calcium ferrite-type CaAl2O4 (No. 62), -1.5% biaxial strain in the (001) plane; DFT-HSE06; calculated direct gap Eg,dir: 6.655 eV
monoclinic Sb6TeSe3 (No. 6), +3.6% biaxial strain in the (100) plane; SCAN; average DOS within approximately ±0.2 eV of the Fermi level: 0.378 states/eV per atom
Ni5Cu3In4 (P3m1), at 4 GPa; DFT-PBEsol; volume: 13 Å³ per atom
tetragonal Bi2O2Se (No. 139), -1.6% uniaxial strain along [100]; DFT-HSE06; electron effective mass: 0.19 mₑ [observed: unstrained Bi2O2Se (I4/mmm): electron mass 0.13 m_e (in the basal plane, Shubnikov-de Haas oscillations)]